DFT results

Q: What does evGW0 give for ordered Mg0.5Cd0.5Se [Pna2_1]?
A: The theoretical E_gap is 3.4 eV.

Task: estimate the r2SCAN meta-GGA result for TiWN2 [P4/mmm].
Answer: theoretical E_gap 0.0 eV

Q: What does r2SCAN meta-GGA give for Ca3N2 [Ia-3]?
A: The theoretical E_gap is 1.5 eV.
In the lab, it shows a band gap of 1.55 eV (α, anti-bixbyite).

Q: What does G0W0 with spin-orbit coupling give for ZrCuSiAs-type LaZnAsO [P4/nmm]?
A: The theoretical E_gap is 1.5 eV.
Experiment gives LaZnAsO (P4/nmm) a band gap of 1.5 eV (tetragonal ZrCuSiAs-type, quoted from earlier work).

Q: What does HSE06 hybrid DFT give for Mo2TeSe3 [Pbcm]?
A: The theoretical E_gap is 1.3 eV.
Experimentally, Mo2TeSe3 (alloy, P63/mmc) has an optical gap of 1.42 eV (1 layer, photoluminescence peak).

Task: estimate the HSE06 hybrid DFT result for zircon-type yttrium phosphate.
Answer: theoretical E_gap 7.8 eV
Experimentally, it has an optical gap of 8.55 eV (powder, 7 K, exciton peak in VUV luminescence excitation spectrum).

Task: estimate the r2SCAN+rVV10 result for rock salt calcium sulfide [Fm-3m].
Answer: theoretical E_gap 2.7 eV
When it is measured, the band gap is 4.43 eV (roughly, an indirect gap between Γ and X, at an unstated temperature).

Q: What does r2SCAN meta-GGA give for Ca3ErPd4 [P4/mmm] (remark: 4f levels left out)?
A: The theoretical E_gap is 0.0 eV.